Calculated properties

Task: estimate the G0W0@r²SCAN result for zinc-blende GaAs.
Answer: calculated E_g (G0W0, as used in the ionization rates) 1.57 eV, fast impact ionisation onset E_onset for holes (G₀W₀) 5.5 eV and electron lifetime τ(E_c + 15 eV) from G_0W_0 0.55 fs
Experiment gives it a band gap of 1.42 eV (zincblende, 300 K, spectroscopic ellipsometry).

Q: What does G0W0@r²SCAN give for Ba3WO6 (Fm-3m)?
A: The calculated E_g (G0W0, as used in the ionization rates) is 4.52 eV, the fast impact ionisation onset E_onset for holes (G₀W₀) is 9.7 eV and the electron lifetime τ(E_c + 15 eV) from G_0W_0 is 1.12 fs.

Task: estimate the G0W0@r²SCAN result for ZrTaO4 (C2/m).
Answer: calculated E_g (G0W0, as used in the ionization rates) 1.53 eV and electron lifetime τ(E_c + 15 eV) from G_0W_0 1.01 fs